Simulation summary

DFT-PBEsol run on Cs3NbO4 (space group I-42m) finished: elastic stiffness constant C13 = 25.20 GPa, elastic stiffness constant C33 = 36.53 GPa, elastic stiffness constant C44 = 8.21 GPa, ν_VRH = 0.386, isotropic aggregate VP = 2.988 km s⁻¹, polycrystalline shear wave velocity = 1.287 km s⁻¹
DFT-PBEsol run on CuZr (space group Cm) finished: lattice parameter a = 6.403 Å, lattice constant b = 8.160 Å, unit-cell parameter c = 5.374 Å, ρ_calc = 7.607 g/cc, mean nearest-neighbour distance = 2.617 Å, β (conventional cell) = 105.7 deg; vs experimental value: CuZr (amorphous, metallic glass): density = 7.33 g/cm³
PET-OMat-S (machine-learned potential) run on U2Fe2Ga (space group P4/mbm) finished: enthalpy of formation = -0.22 eV/atom
DFT-PBEsol run on Sr2Cd2As3 (space group C2/m) (remark: doubtful: the gap is so narrow that the bands may be crossed or inverted) finished: calculated bandgap = 0.11 eV
DFT (r2SCAN) run on Ba2Y2Ge2O (space group I4/mmm) finished: enthalpy of formation = -1.59 eV/atom
WC run on CuAl2O4 (space group Fd-3m) finished: density of states within about 0.4 eV of the Fermi energy = 0.487 states/eV per atom, spin polarization P close to the Fermi level = -66.09 %, maximum site-projected spin moment = 0.619 μB
DFT (LDA) run on 1T-palladium diselenide (space group P-3m1), -1.2% uniaxial strain along [0001] finished: density of states within about 0.2 eV of the Fermi energy = 0.402 states/eV per atom, mean Fermi velocity ⟨vF⟩ = 5.790 10⁵ m/s, strain energy per atom = 0.554 meV atom⁻¹, uniaxial stress (tension positive) = -0.811 GPa
AM05 run on V3Ta2Al (space group P4/mmm) finished: density of states within about 0.2 eV of the Fermi energy = 0.966 states/eV per atom
hybrid DFT (HSE06) run on Sb4MnSe8 (space group R-3m), +2.4% biaxial strain in the (0001) plane, other dimensions held (remark: doubtful: the run may have ended in a false, metastable or unconverged electronic or spin state) finished: maximum site-projected spin moment = 4.347 μB
MS2 run on WC-type molybdenum mononitride (space group P-6m2) finished: density of states within about 0.2 eV of the Fermi energy = 0.539 states/eV per atom, mean Fermi velocity ⟨vF⟩ = 6.453 10⁵ m/s
DFT (r2SCAN) run on Sr2AgAuBi2 (space group P-4m2), +2% uniaxial strain along [100] finished: density of states within about 0.2 eV of the Fermi energy = 0.057 states/eV per atom, strain energy per atom = 1.621 meV atom⁻¹, uniaxial stress (tension positive) = 0.835 GPa
DFT (r2SCAN) run on Pt3Ir2Al (space group Cmmm) finished: mean atomic volume = 14.6 Å³ per atom
SOGGA run on C4H5N3O2 (space group P1), +2% uniaxial strain along [010], other dimensions held finished: directionally averaged hole effective mass (harmonic mean) = 1.764 m₀
hybrid DFT (HSE06) run on YbScRh2Te2 (space group P-4m2) (remark: 4f levels left out) finished: calculated bandgap = 0.00 eV
hybrid DFT (HSE06) run on CaGa4O7 (space group C2/c), +1.5% uniaxial strain along [010] finished: calculated bandgap = 4.37 eV
hybrid DFT (HSE06) run on URh2Ge2 (space group I4/mmm), +2.4% uniaxial strain along [100], other dimensions held finished: density of states within about 0.4 eV of the Fermi energy = 0.349 states/eV per atom, maximum site-projected spin moment = 2.421 μB
optB88-vdW run on yttrium monocarbide (space group F-43m) finished: enthalpy of formation = 0.27 eV/atom
DFT (LDA) run on Pb2SSe (space group Pmn2_1) (remark: doubtful: it includes the strain energy of another functional's geometry) finished: enthalpy of formation = -0.54 eV/atom
PBE0-1/3 run on C22H14N2O2S (space group C2/c), +1.6% biaxial strain in the (100) plane, other dimensions held finished: calculated Eg (direct) = 3.846 eV
DFT (r2SCAN) run on MoIrCu4 (space group F-43m) finished: enthalpy of formation = 0.11 eV/atom
N12 run on MgNbRuAl (space group F-43m) (remark: doubtful) finished: εs = 61.7
DFT-PBEsol run on PtGa (space group Pm-3m) finished: mean atomic volume = 14.7 Å³ per atom
DFT-PBEsol run on SnGeSi10 (space group P3m1) finished: lowest optical phonon frequency at Γ (imaginary shown as negative) = 47.78 cm-1
PET-OMAD-S (machine-learned potential) run on Sc4In3S (space group Cmmm) finished: enthalpy of formation = -0.67 eV/atom
SevenNet-0 (machine-learned potential) run on Rb2PdPtO4 (space group Amm2) finished: mean atomic volume = 22.6 Å³ per atom
DFT (LDA) run on C6I2N4Se2 (space group P2_1/c), at 6 GPa finished: density of states within about 0.4 eV of the Fermi energy = 0.162 states/eV per atom
DFT (r2SCAN) run on AgCuBi (space group I4/mmm), -2.4% uniaxial strain along [100] finished: calculated bandgap = 0.00 eV
hybrid DFT (HSE06) run on L10 PtNi (space group P4/mmm) finished: total magnetic moment per atom = 0.73 μB/atom; vs experimental value: Ni0.5Pt0.5 (alloy, Fm-3m): saturation moment per atom = 0.22 μB (average moment per atom)
DFT-PBEsol run on Na3Ba2SrAsSb2 (space group Amm2) finished: calculated bandgap = 0.78 eV
hybrid DFT (HSE06) run on SrCaPd2Al4Si2 (space group C2), +2.4% biaxial strain in the (100) plane finished: calculated bandgap = 0.00 eV
PET-MAD-S 1.6 (machine-learned potential) run on Al5SeP4 (space group R-3m) finished: elastic stiffness constant C44 = 51.70 GPa, ν_VRH = 0.256, isotropic aggregate VP = 7.287 km s⁻¹, polycrystalline shear wave velocity = 4.176 km s⁻¹, Debye temperature ΘD from the average sound velocity = 539.7 K
DFT (r2SCAN) run on Ni9ZnSb2 (space group P4/mmm) finished: enthalpy of formation = -0.11 eV/atom